First-principles data

compound & symmetry & method & result & observed \\
\hline
Sr-In compound Sr$_5$In$_4$ & C2/m, No. 12 & r2SCAN & Sr-4d N(E$_F$) per eV per Sr atom 0.52; In-5s N(E$_F$) per eV per In atom 0.016; In-5p N(E$_F$) per eV per In atom 0.87 & - \\
Rb2KCdCl5 & Immm & r²SCAN+rVV10 shifted to the HSE06 gap & photon energy at which the direct absorption coefficient reaches 1 μm⁻¹ 5.32 eV; theoretical blueshift of the absorption onset from the bandgap 0.37 eV; photon energy at which the direct absorption coefficient reaches 10 μm⁻¹ 6.05 eV; direct-transition absorption coefficient α(589 nm) 0.00 per μm; theoretical maximum power conversion efficiency of a 0.5 μm thick solar cell from direct absorption 0.0 % & - \\
EuOHF & C2/m, No. 12 & r2SCAN & energy above the convex hull 94 meV atom⁻¹; cohesive energy of the solid 4.73 eV/atom; theoretical density 5.63 g/cc & - \\
Cs3PaSn2S6 & C2/m & r²SCAN+rVV10 & enthalpy of formation -1.3 eV/atom & - \\
Sr3Ni & Cmcm & r²SCAN+rVV10 & density of states at the Fermi level 0.51 per eV per atom & - \\
Nb2Te2S & P21/m & r2SCAN & D(E$_F$) with spin-orbit interaction 0.37 per eV per atom & - \\
MnCsBr$_2$Cl & P4/mmm, No. 123 & r²SCAN+U+rVV10 & electron effective mass m* 0.32 mₑ & - \\
Sc-Ag-Ga compound ScAgGa & Imm2, No. 44 & r2SCAN & λ at the reflectance dip 420 nm; reflectance at the dip 40 % & - \\
lanthanum palladium germanide La$_3$Pd$_2$Ge$_3$ & Cmcm, No. 63 & r2SCAN & ε$_2$ at 0.5 eV excluding the intraband (Drude) term 26; ε$_2$ at 0.75 eV excluding the intraband (Drude) term 38; ε$_2$ at 1 eV excluding the intraband (Drude) term 26; ε$_2$ at 1.25 eV excluding the intraband (Drude) term 19; ε$_2$ at 1.5 eV excluding the intraband (Drude) term 18; ε$_2$ at 2 eV excluding the intraband (Drude) term 15 & - \\
cesium lithium protactinium selenide CsLiPaSe$_3$ & Cmcm, No. 63 & r²SCAN+rVV10 & electron effective mass m* 7.90 mₑ & - \\
Na$_2$NiSe$_2$O$_6$ & P-3, No. 147 & HSE06 & theoretical bandgap 5.1 eV & - \\
Zr-Co-Ru compound Zr$_5$Co$_4$Ru & P4/mmm, No. 123 & r2SCAN & λ at the reflectance dip 580 nm; reflectance at the dip 46 % & - \\
CoFe$_3$Sb$_2$P$_6$O$_{24}$ & R3, No. 146 & r²SCAN+U & VB effective density of states at 300 K 3.3e+20 per cm³; energy separation to the next valence band of the same spin 0.03 eV; energy separation between the spin-up and spin-down valence-band maxima 0.01 eV & - \\
Ca-Mg-Ir-Ga compound Ca$_2$Mg$_3$Ir$_2$Ga & Cm, No. 8 & r2SCAN & enthalpy of formation -0.5 eV/atom & - \\
Cs$_3$Sb$_2$N$_3$O$_9$F$_6$ & C2/c, No. 15 & r2SCAN & mean atomic volume 18 Å³/atom & volume 18.16 Å³/atom (diffraction) \\
HfNiGe2 & P4/nmm & r2SCAN & mean atoms-in-molecules (AIM) charge on Hf 1.62 e; mean atoms-in-molecules (AIM) charge on Ni -0.35 e; mean atoms-in-molecules (AIM) charge on Ge -0.63 e & - \\
ZnCsSbTe$_3$ & Cmcm, No. 63 & r²SCAN+rVV10 & mean atoms-in-molecules (AIM) charge on Cs 0.77 e; mean atoms-in-molecules (AIM) charge on Zn 0.54 e; mean atoms-in-molecules (AIM) charge on Sb 0.71 e; mean atoms-in-molecules (AIM) charge on Te -0.67 e & - \\
Ba-Pt-In compound Ba$_2$PtIn$_7$ & P-4m2, No. 115 & r2SCAN & width of the hyperbolic region 0.00 eV; absorptive part ε$_2$ of the interband dielectric function averaged from 800 to 2500 nm 32 & - \\
Y-Mg-Au compound Y$_3$Mg$_2$Au$_3$ & P6$_3$/mcm, No. 193 & r2SCAN & ε$_2$ at 3 eV excluding the intraband (Drude) term 8.3; ε$_2$ at 5 eV excluding the intraband (Drude) term 6.1 & - \\
NaTlBaCl6 & P312 & r²SCAN+rVV10 & Tl–Cl nearest-neighbor distance 2.60 Å; Na–Cl nearest-neighbor distance 2.74 Å; Ba–Cl nearest-neighbor distance 3.07 Å & - \\
scandium chromium oxide Sc$_3$CrO$_6$ & R-3, No. 148 & r²SCAN+U & θ$_{CW}$ 0.052 K & - \\
LaGaAl2 & Amm2 & r2SCAN & bare plasma frequency ω$_{pl}$ 3.39 eV; square root of the mean-square Fermi velocity 5.45 ×10⁵ m/s; ρλ 25.1 ×10⁻¹⁶ Ω m²; ω$_p$,min 2.58 eV; plasma frequency along the direction where it is highest 4.58 eV; resistivity–mean free path product along the best axis 14.1 ×10⁻¹⁶ Ω m² & - \\
LaMg3Ge2 & C2/m & r2SCAN & elastic modulus c$_{46}$ 21.5 GPa & - \\
potassium magnesium plutonium bromide KMgPuBr$_6$ & P-31c, No. 163 & r²SCAN+rVV10 & m$_e$* in the ab plane 32 mₑ & - \\